Within DFT-PBE, AlAu3 (space group Pm-3m, No. 221) is found to have a K_0 of 138 GPa.
CoPtAl2 (space group Fm-3m) was studied in DFT (r2SCAN), where its K_0 equals 184 GPa.
rock-salt InP (space group Fm-3m) was studied in GFN1-xTB (tight binding), where its K_0 equals 101 GPa. When it is measured, the bulk modulus is 130 GPa (6-coordinate, high-pressure phase).
Within AM05, InN is found to have a K_0 of 133 GPa. In the lab, it shows a bulk modulus of 126 GPa (powder).
HfZr3O8 (space group P-4m2) was studied in DFT-PBEsol, where its K_0 equals 195 GPa.
CNRuTa (space group P4/mmm, No. 123) was studied in PET-MAD-S 1.6 (machine-learned potential), where its K_0 equals 302 GPa.
Within PET-OMat-S (machine-learned potential), HfN6Ti2W3 (space group P3m1, No. 156) is found to have a K_0 of 310 GPa.
Mg2O5Zn3 (space group Imm2, No. 44) was studied in MACE-MPA-0 (machine-learned potential), where its K_0 equals 123 GPa.
Al3AsP2 (space group P3m1, No. 156) was studied in DFT (r2SCAN), where its K_0 equals 85 GPa.
rock-salt CrTe was studied in DFT-PBE, where its K_0 equals 60 GPa. When CrTe (P63/mmc) is measured, the bulk modulus is 45.2 GPa.
CIn2O (space group Imma, No. 74) was studied in MACE-MPA-0 (machine-learned potential), where its K_0 equals 130 GPa.
monoclinic InSe was studied in PBE+D3(BJ), where its K_0 equals 33 GPa. In experiments on InSe (C2/m), the bulk modulus is 44 GPa (equation-of-state fit).